First-principles data

With DFT-PBEsol, we obtain for lanthanum tantalum oxide (LaTaO$_{4}$) [Cmc2$_{1}$] a mean atomic volume of 14 Å3/atom. When it is measured, the volume is 13.61 Å³/atom (diffraction).

With HSE06+D3(BJ), we obtain for TlGaSTe [P3m1] (+3% biaxial strain in the (0001) plane) a calculated band gap E$_{g}$ of 0.0 eV.

Calculations on HfPt$_{2}$Se$_{5}$Te [P3m1] with DFT (LDA) yield a DOS near E$_{F}$ (about ±0.2 eV) of 0.168 states/eV per atom.

With DFT-HSE06, we obtain for BaCrO$_{6}$SnSr [F$\bar{4}$3m] (-1.5% equibiaxial strain in (001)) a net magnetic moment μ of 0.2 Bohr magnetons per atom.

With SevenNet-l3i5 (machine-learned potential), we obtain for CsCl-type CoSi [Pm$\bar{3}$m] (+0.8% axial strain in the [001] direction) a ΔE vs. the undeformed cell of -0.150 meV/atom and a uniaxial stress (+ tensile, − compressive) of -0.584 GPa.

Calculations on ZrTl2Ga [I4/mmm] with PET-OMat-S (machine-learned potential) yield a mean atomic volume of 22 Å3/atom.

Calculations on cadmium mercury zinc sulfide (Cd$_{3}$HgZn$_{3}$S$_{7}$) [R3m] with PET-OMat-S (machine-learned potential) yield a lowest q = 0 optical phonon frequency ν$_{opt}$ (minus sign if imaginary) of 21.98 1/cm.

With PET-OMAD-S (machine-learned potential), we obtain for CdCuGaHgS$_{4}$ [I$\bar{4}$] (remark: without LO-TO splitting) a highest phonon wavenumber at q = 0 (without LO–TO splitting) of 319 1/cm.

Calculations on MoNb$_{2}$S$_{2}$Se$_{4}$ [P3m1] (-1.2% axial strain in the [11$\bar{2}$0] direction) with rev-vdW-DF2 yield a DOS near E$_{F}$ (about ±0.2 eV) of 0.609 states/eV per atom, a ΔE vs. the undeformed cell of 1.516 meV/atom and a uniaxial stress (+ tensile, − compressive) of -1.714 GPa.

Calculations on CaRh3Sn2 [P6/mmm] with optB88-vdW (remark: doubtful) yield a DOS near E$_{F}$ (about ±0.2 eV) of 0.390 states/eV per atom.

With evGW0@r2SCAN, we obtain for MgZn5S4Te2 [R3] a strong optical absorption onset E$_{onset}$ at 10 μm⁻¹ of 4.381 eV, a reflectance at 589 nm of 17.44 %, a RI at 589 nm of 2.434, a 589 nm extinction coefficient of 0.000, a RI at 193 nm of 2.983 and a 193 nm extinction coefficient of 1.628.

With MACE-MPA-0 (machine-learned potential), we obtain for ruthenium silicide (Ru$_{2}$Si) [Fm$\bar{3}$m] a formation energy of -0.1 eV/atom.

Calculations on SrHg$_{3}$Ga intermetallic [I4mm] with DFT-r2SCAN yield a formation energy of -0.4 eV/atom.

With MACE-MPA-0 (machine-learned potential), we obtain for rubidium gold fluoride (RbAuF$_{4}$) [P4/mmm] (2.5 GPa) a mean atomic volume of 19 Å3/atom. Measurements on RbAuF4 (I4/mcm) at ambient pressure find a volume of 18.86 Å³/atom (diffraction).

With DFT-PBEsol, we obtain for cubic perovskite BaBiO$_{3}$ (1.5 GPa) a mean atomic volume of 16 Å3/atom. In the lab, BaBiO3 (C2/m) at ambient pressure shows a volume of 16.35 Å³/atom (diffraction).

Calculations on C$_{3}$NV$_{2}$Zr$_{2}$ [R$\bar{3}$m] (in the unit cell of Ti$_{2}$V$_{2}$C$_{3}$N) with DFT-PBEsol yield a DOS near E$_{F}$ (about ±0.2 eV) of 0.381 states/eV per atom, a Hill-averaged shear modulus G$_{H}$ of 234.4 GPa, an isotropic Young's modulus in the Voigt–Reuss–Hill (VRH) scheme of 603.5 GPa, a second-order elastic constant C$_{11}$ of 757.0 GPa, a second-order elastic constant C$_{12}$ of 250.6 GPa and a second-order elastic constant C$_{13}$ of 392.7 GPa.

Calculations on iron zinc germanide (Fe$_{6}$ZnGe) [P4/mmm] with PET-OMat-S (machine-learned potential) (remark: without LO-TO splitting) yield a highest phonon wavenumber at q = 0 (without LO–TO splitting) of 279 1/cm.

With DFT-PBEsol, we obtain for barium strontium zirconium oxide (Ba$_{2}$SrZr$_{3}$O$_{9}$) [Pmm2] a mean atomic volume of 14 Å3/atom.

Calculations on As$_{4}$In$_{5}$Sb [I4/mmm] with DFT-HSE06 yield a DOS near E$_{F}$ (about ±0.2 eV) of 0.453 states/eV per atom.

With DFT-HSE06, we obtain for platinum silver oxide (PtAgO$_{2}$) [P2/m] a calculated E$_{g}$ (direct) of 1.999 eV.

Calculations on C$_{26}$H$_{8}$Br$_{2}$F$_{14}$N$_{2}$O$_{4}$ [P$\bar{1}$] with rVV10 (remark: doubtful) yield a harmonic mean of the directional hole effective masses of 4.205 m0.

With DFT-r2SCAN, we obtain for In8Pb2AsP3 [Pm] a crystallographic density D$_{x}$ of 7.082 g/cc, an average distance from each atom to its closest neighbor of 2.802 Å, a cell parameter a of 6.866 Å, a lattice constant b of 3.968 Å, a c-axis lattice parameter of 13.11 Å and a ∠(a, c) of the conventional cell of 99.89 deg.

Calculations on Ti2TaSn [P42/mmc] (-2% biaxial strain in the (001) plane) with DFT-HSE06 yield a mean atomic volume of 18 Å3/atom.

Calculations on F$_{6}$SbTl [R$\bar{3}$] with PBEsol+U yield a harmonic mean of the directional hole effective masses of 3.173 m0.

Calculations on W2Ru5Ni [Amm2] (-1% biaxial strain in the (001) plane) with DFT-PBEsol yield a DOS near E$_{F}$ (about ±0.2 eV) of 0.656 states/eV per atom, a ΔE vs. the undeformed cell of 5.382 meV/atom and a half-trace of the in-plane stress tensor (compression negative) of -6.509 GPa.

With PBEsol+DMFT, we obtain for L12-ordered Fe$_{3}$Pt (+1.5% axial strain in the [110] direction) a max. long-lived d moment (PM state) of 2.304 μB and a largest instantaneous d-electron local moment of 2.652 μB.

With EAM (force field), we obtain for Co$_{3}$PtNi$_{2}$ intermetallic [P3m1] a second-order elastic constant C$_{44}$ of 57.22 GPa, a polycrystalline Poisson's ratio ν (Hill average) of 0.344, a longitudinal sound velocity v$_{l}$ (polycrystalline) of 4.733 km/s, a transverse elastic wave velocity in the polycrystal of 2.309 km/s and a θ$_{D}$ from elastic constants of 339.9 K.

With DFT-r2SCAN, we obtain for BaMn$_{2}$NP [Cmcm] (remark: not the ground state; doubtful: it relaxed to a cell whose proportions differ from the given one's by over 8%) a mean atomic volume of 19 Å3/atom.

With HSE12s, we obtain for HfFe$_{2}$Pd$_{9}$ intermetallic [P4/mmm] a net magnetic moment μ of 0.8 Bohr magnetons per atom.

With DFT-PBEsol, we obtain for hafnium telluride (HfTe) [P6$_{3}$/mmc] a mean atomic volume of 23 Å3/atom.

With MACE-MPA-0 (machine-learned potential), we obtain for Rh$_{5}$Ag$_{3}$ intermetallic [Pmm2] a mean atomic volume of 15 Å3/atom.

Calculations on ScNb2O6 [P21/c] with DFT-HSE06 yield a calculated band gap E$_{g}$ of 0.0 eV.